Formula	Symmetry	System	Theory	Remark	Result	expt.
Mg2Hf(CN2)N2	P-3m1, no. 164	-	r2SCAN	without LO-TO splitting	highest zone-center phonon 2224 cm⁻¹	-
Y2GaAl5	P4/mmm	-	PBEsol	-	shear modulus 64 GPa; Young's modulus 151 GPa	-
Hf4CN3	R-3m, no. 166	-	r2SCAN	-	width of the hyperbolic range of photon energy 0.00 eV; chroma C* 46; lightness L* 92; redness a* -7; yellowness b* 45; least plasma energy over polarisations 6.33 eV	-
ordered GaGe0.75Si0.25Se	P-3m1, no. 164	-	r2SCAN+D4 with independent particles and HSE06's gap	-	spread of the onset of absorption between polarisations 1.19 eV; limiting solar efficiency of a film 500 nm thick 26.5 %; electronic permittivity by independent particles 8.63; absorption coefficient at 589 nm 2.26 per μm	-
AlMoO3	Cm, no. 8	-	HSE06	-	volume 10.3 Å³ per atom	-
Mg6SiO8	Fm-3m, no. 225	(211)-oriented surface	r2SCAN	-	surface energy 2.25 J/m²	-
Ba3SrGa3Al3O12Te	R3, no. 146	-	r2SCAN	-	shear modulus 34 GPa; Young's modulus 90 GPa	-
Li2ZnSeS	P3m1, no. 156	-	r2SCAN	-	density 3.54 g/cm³; cohesive energy 3.24 eV/atom	-
Hf3Zr4GeO16	P1, no. 1	-	HSE06	-	volume 11.5 Å³ per atom	-
Mg5In2Ga	I4/mcm	-	r2SCAN	-	ratio of the second-greatest to the greatest of the three principal plasma energies 0.91; share of sunlight that a flat surface absorbs 15 %; transmittance of daylight through a film 10 nm thick 19 %; plasmonic quality −ε1/ε2 at 532 nm 2.01; reflectance at 532 nm 84 %; contrast of the reflectance between polarisations at 532 nm 4 points	-
Ba5Sn6O15	P-3m1, no. 164	-	r2SCAN+rVV10	-	bulk modulus 79 GPa	-
AsTeI	R3m, no. 160	-	HSE06+D3	-	formation energy -0.10 eV per atom	-
ordered In0.5Al0.5Sb	I-42d, no. 122	temperature: 300, bands: hse06, doping: 19	Boltzmann transport with scattering in proportion to the density of states (r2SCAN's bands fitted to HSE06's, with spin-orbit coupling)	-	Seebeck coefficient with 10¹⁹ electrons per cm³ at 300 K, with scattering in proportion to the density of states 17 μV/K; Seebeck coefficient with 10¹⁹ holes per cm³ at 300 K, with scattering in proportion to the density of states 173 μV/K	-
BiInGe2Te6	R3, no. 146	-	HSE06	-	calculated band gap 1.30 eV	-
beryllium orthosilicate (Be2SiO4)	I-4, no. 82	-	HSE06	-	calculated least direct gap 8.32 eV	Be2SiO4 (R-3): band gap 8.5 eV (single crystal, 300 K, estimate from VUV reflection and luminescence excitation spectra)
B1 yttrium mononitride	-	-	HSE06	-	highest vibration at Γ, without the longitudinal shift, in HSE06 199 cm⁻¹; strength of the strongest infrared line in HSE06 4093 km/mol per formula unit; strength per volume of all the infrared lines in HSE06 140.68 km/mol per Å³; share of the strongest infrared line in the strength of all, in HSE06 100 %; frequency of the strongest infrared line in HSE06 199 cm⁻¹	-
ordered Rb0.5Na0.5NbSe2	R3m, no. 160	-	HSE06	-	complexity factor of the electrons in HSE06 7.9; electron mass in HSE06, in the lightest direction 0.53 mₑ; electron mass in HSE06, in the heaviest direction 1.19 mₑ; least vertical distance from the electrons' band to the next, near its edge, in HSE06 0.03 eV; assured complexity factor of the electrons in HSE06 4.1; assured density-of-states mass of the electrons in HSE06 1.51 mₑ	-
Cs2NaSbF6	Fm-3m	(311) surface	r2SCAN+rVV10	-	surface energy 0.32 J/m²	-
ZrSn2O6	Cmmm, no. 65	temperature: 300	r2SCAN	-	lattice thermal conductivity along c at 300 K by the Boltzmann equation in r2SCAN 37.56 W/(m K)	-
Sn3RuS4	P63mc, no. 186	-	r2SCAN	-	volume 25.4 Å³ per atom	-
KBOF3	P-1, no. 2	-	HSE06	-	calculated band gap 6.75 eV	-
Y2Os3Si	P63/mmc, no. 194	-	r2SCAN	-	volume 17.6 Å³ per atom	-
CsK2TaTe4	Pnma, no. 62	-	r2SCAN+rVV10	-	density 4.59 g/cm³; energy above competing phases -2 meV/atom; cohesive energy 3.60 eV/atom	-
HgBi2	P-3m1, no. 164	(11-20)-oriented surface	r2SCAN+rVV10	-	work function 4.12 eV	-